With LDA, we obtain for HP3-SiS2 a mean atomic volume of 20.4 Å³ per atom. In the lab, it shows a volume of 21.34 Å³/atom (diffraction).
Calculations on PdPtSr4 in P-1, #2 with HSE06 yield a mean atomic volume of 40.1 Å³ per atom.
Calculations on ZrCl4 in I-42m, #121 (at 4 GPa) with LDA yield a mean atomic volume of 23.2 Å³ per atom. Measurements on ZrCl4 (P2/c) at ambient pressure find a volume of 27.82 Å³/atom (diffraction).
With PBEsol, we obtain for TlNbO4 in Pnc2 a mean atomic volume of 12.8 Å³ per atom.
With PET-MAD-S 1.6 (machine-learned potential), we obtain for LaAu4Ag2 in I4/mmm a mean atomic volume of 20.2 Å³ per atom.
Calculations on ZnCdMg2Te4 in Cm, #8 (+0.75% uniaxial deformation along [010]) with r2SCAN yield a mean atomic volume of 32.9 Å³ per atom.
With PET-MAD-S 1.6 (machine-learned potential), we obtain for AuSnSb in P3m1 (at 6 GPa) a mean atomic volume of 23.1 Å³ per atom.
With PET-OMat-S+D3(BJ) (machine-learned potential), we obtain for Y2H2SeS3 in Pm (-1.5% uniaxial strain along [010]) a mean atomic volume of 21.2 Å³ per atom.
With r2SCAN, we obtain for YScB4 in Pmmm (1 + 1 superlattice) a mean atomic volume of 11.1 Å³ per atom.
Calculations on GaCsGeBrCl5 in P1, #1 with PBEsol yield a mean atomic volume of 32.3 Å³ per atom.
Calculations on Ta2HgO6 in Imm2, #44 with GAM yield a mean atomic volume of 13.6 Å³ per atom.
Calculations on AuKRbAs in P21/m, #11 with HSE06 yield a mean atomic volume of 31.9 Å³ per atom.